GGA-PBE gives tetragonal BaCrSb$_{2}$ (I4/mmm, tetragonal) (-0.75% [001] uniaxial strain) an average transverse strain of 0.295 %.

r2SCAN+rVV10 predicts that hexagonal Cr$_{2}$GeP (P$\bar{6}$m2, hexagonal) has a N(E) within ~0.2 eV of E$_{F}$ of 0.615 states/eV per atom and a mean carrier speed at the Fermi energy of 2.437 10⁵ m/s.

r2SCAN+D3(BJ) gives β-Hg$_{2}$MoO$_{4}$ (+1.6% [001] uniaxial strain) an average volume per atom of 17.7 A^3/atom.

GGA-PBEsol gives NbW2Mo (Pm) a N(E) within ~0.2 eV of E$_{F}$ of 0.425 states/eV per atom and a mean carrier speed at the Fermi energy of 7.523 10⁵ m/s.

PBE+U gives tetragonal O$_{6}$Pb$_{2}$TiZr (P4/mmm, tetragonal) (remark: doubtful) an electron effective mass m* of 0.88 m_e.

GLLB-SC gives trigonal CdF$_{2}$ (P3$_{1}$21, trigonal) an electron effective mass m* of 0.46 m_e. In the lab, CdF2 (Fm-3m) shows an electron mass of 0.4 m_e.

vdW-DF-C09 predicts that orthorhombic GeNi$_{2}$Si (Pmn2$_{1}$, orthorhombic) (biaxial ε$_{∥}$ = +1%, (010) plane) has a theoretical VBM–CBM gap of 0.00 eV.

MACE-MPA-0 (machine-learned potential) gives trigonal GeN$_{2}$Zn (P3m1, trigonal) (cell parameters taken from ZnSiN$_{2}$) (remark: without LO-TO splitting) a highest phonon wavenumber at q = 0 (without LO–TO splitting) of 788 cm-1. In the lab, unstrained GeN2Zn (Pna21) shows a highest zone-centre phonon of 785.9 cm⁻¹ (single crystal, polarized micro-Raman).

PET-OMat-S (machine-learned potential) predicts that hexagonal Co$_{9}$Mg$_{5}$P$_{7}$ (P$\bar{6}$, hexagonal) (+1% [0001] uniaxial strain) has an average volume per atom of 12.6 A^3/atom.

r²SCAN predicts that monoclinic Hf$_{3}$PtSi$_{4}$ (Pm, monoclinic) (cell parameters taken from Ti$_{3}$PtSi$_{4}$) has a N(E) within ~0.2 eV of E$_{F}$ of 0.370 states/eV per atom.

GGA-PBEsol predicts that tetragonal BaCr$_{2}$O$_{6}$Sn (P4/mmm, tetragonal) (cell parameters taken from BaTi$_{2}$SnO$_{6}$) has a magnetic moment of 0.40 μB/atom.

GGA-PBE predicts that polar orthorhombic O$_{2}$Zr has an average volume per atom of 11.6 A^3/atom. In the lab, O2Zr (Pca21) shows a volume of 11.28 Å³/atom (diffraction).

LDA predicts that thortveitite-type In$_{2}$O$_{7}$Si$_{2}$ ((100)-plane biaxial strain: +3%, cell clamped out of plane) (remark: doubtful) has a hole eff. mass (directional harmonic avg.) of 2.023 m_e and a total energy per atom referenced to zero strain of 22.38 meV/atom.

LDA gives hexagonal Bi$_{2}$GaInO$_{6}$ (P$\bar{6}$m2, hexagonal) an average volume per atom of 14.2 A^3/atom.

SevenNet-0 (machine-learned potential) predicts that rhombohedral AlIn$_{2}$O$_{6}$Sc (R3, rhombohedral) has a C$_{44}$ of 66.77 GPa, a Poisson's ratio (Voigt–Reuss–Hill average) of 0.312, a longitudinal wave velocity of the polycrystalline aggregate of 6.734 km s⁻¹, a transverse wave speed c$_{T}$ in a polycrystalline solid of 3.518 km s⁻¹ and a θ$_{D}$ from the mean sound velocity of 517.2 K.

PET-MAD-S 1.6 (machine-learned potential) predicts that monoclinic S$_{8}$SnTi$_{2}$W (C2/m, monoclinic) (+2% [001] uniaxial strain) has an average volume per atom of 21.0 A^3/atom.

mBJ gives Mn3TeO6 (R-3) (+2% biaxial strain in the (0001) plane) (remark: not the ground state) a largest single-site spin moment (m$_{max}$) of 4.554 μB.

GGA-PBEsol predicts that Mn2PI (Cm) has a theoretical VBM–CBM gap of 0.00 eV.

GGA-PBE predicts that orthorhombic Si$_{4}$Ti$_{2}$VZr (Pmm2, orthorhombic) (under 8 GPa) has a N(E) within ~0.2 eV of E$_{F}$ of 0.555 states/eV per atom.

HSE06@PBE gives CdZn2S3 (R3) (-1% biaxial strain in the (0001) plane) a theoretical VBM–CBM gap of 2.61 eV.

PET-OMat-S (machine-learned potential) gives CoSi (Pmmn) (remark: without LO-TO splitting) a highest phonon wavenumber at q = 0 (without LO–TO splitting) of 384 cm-1. Experimentally, CoSi (B20 cubic, P213) has a highest zone-centre phonon of 423.4 cm⁻¹ (single crystal, 40 K, inelastic neutron scattering).

LDA predicts that α-F$_{4}$PbSn has an average volume per atom of 15.1 A^3/atom.

r²SCAN predicts that trigonal SSeZn$_{2}$ (P3m1, trigonal) has an average volume per atom of 21.2 A^3/atom.

PW91 predicts that ferroelectric LiTaO3 (R3c) has a ΔE$_{f}$ of -2.90 eV/atom. Experiment gives it a formation enthalpy of -1419.2 kJ/mol (hexagonal, 298 K).

PW91 predicts that trigonal Bi$_{2}$PbSn (P3m1, trigonal) (biaxial ε$_{∥}$ = +1.5%, (0001) plane) (remark: doubtful) has a mean carrier speed at the Fermi energy of 5.404 10⁵ m/s.

GGA-PBEsol predicts that orthorhombic InSbSeTe$_{2}$ (Imm2, orthorhombic) has a theoretical VBM–CBM gap of 0.00 eV.

GW (G0W0 from PBE) predicts that cubic perovskite KNbO$_{3}$ (cell parameters taken from AgNbO$_{3}$) has a theoretical VBM–CBM gap of 2.59 eV.

PET-OMat-S+D3(BJ) (machine-learned potential) predicts that monoclinic Al$_{2}$BInP$_{4}$ (Pm, monoclinic) has a lowest optical phonon frequency at Γ (imaginary shown as negative) of 80.97 cm-1.

PET-OMAD-S (machine-learned potential) predicts that hexagonal Au$_{2}$Nb$_{3}$S$_{6}$Te (P$\bar{6}$2m, hexagonal) (remark: without LO-TO splitting) has a highest phonon wavenumber at q = 0 (without LO–TO splitting) of 445 cm-1.

GFN1-xTB (tight binding) predicts that hexagonal AlB$_{5}$N$_{6}$ (P$\bar{6}$2m, hexagonal) has an average volume per atom of 10.2 A^3/atom.

EAM (force field) gives L12 Au$_{3}$Pd (-1.5% [001] uniaxial strain) (remark: without LO-TO splitting) a highest phonon wavenumber at q = 0 (without LO–TO splitting) of 148 cm-1.

r2SCANh gives hexagonal BaO$_{9}$Si$_{3}$Ti (P$\bar{6}$c2, hexagonal) (biaxial ε$_{∥}$ = -1%, (10$\bar{1}$0) plane) a theoretical lowest direct bandgap of 4.743 eV.